DFT results

MoSeTe in #186, nanosheet, layer count 3
functional: HSE06@PBE
remark: doubtful: the step to a band edge, which was taken from another method's bands, may not hold here
ionization energy: 3.75 eV

HfSSe in #156, nanosheet, layer count 3
functional: LDA
calculated smallest direct gap: 1.543 eV

(110) Hf5CN4 surface in #87, thickness t = 5.1 Å
functional: r²SCAN
calculated bandgap: 0.00 eV

Ga3Se2S, nanosheet
functional: PBE
nearest-neighbor distance averaged over all atoms: 2.419 angstrom
geometric thickness (center to center of the outermost atoms): 4.907 angstrom
unit-cell edge length a: 6.509 angstrom
avg. distance from Se to its 3 NNs: 2.497 angstrom
avg. distance from S to its 3 NNs: 2.380 angstrom

HfSnS4 in #4
functional: RPBE
calculated bandgap: 0.84 eV

Ti2CN in #166, point defect Mo_Ti, 7.14% Mo-doped
functional: LAK
electronic density of states near the Fermi level (within about 0.4 eV): 0.285 states/eV per atom

ZrNb2 in #69
functional: ADP (force field)
remark: doubtful: it relaxed to a cell whose proportions differ from the given one's by over 8%
Voigt–Reuss–Hill shear modulus: 49.94 GPa
Hill Young's modulus E_H: 133.8 GPa
ν (Hill average): 0.339
longitudinal acoustic velocity (polycrystalline average): 5.094 km/s
speed of sound (shear waves, polycrystal): 2.513 km/s
Debye temperature from elastic constants: 312.6 K

In4AsN3 in #215, neutral point defect As_In, supercell size: 32 atoms
functional: PBE
average outward breathing displacement of the defect's nearest neighbours: -0.290 angstrom
largest displacement magnitude among host-lattice atoms: 0.340 angstrom

(100) Ag2CuSn surface in #31, thickness t = 9.2 Å
functional: PBEsol
electron work function: 4.53 eV

WPdGe in P-62m
functional: PBEsol
electronic density of states near the Fermi level (within about 0.4 eV): 0.670 states/eV per atom

6R-PbI2 in #166, nanosheet, layer count 2
functional: HSE06@PBE
calculated bandgap: 3.09 eV
lab value: PbI2 (P63mc): optical gap 2.58 eV (nanostructure, 3 layers, 3 nm, 4 K, exciton photoluminescence peak wavelength)

Ti3MoN2 in #5
functional: PBEsol
volume per atom: 12.2 Å³/atom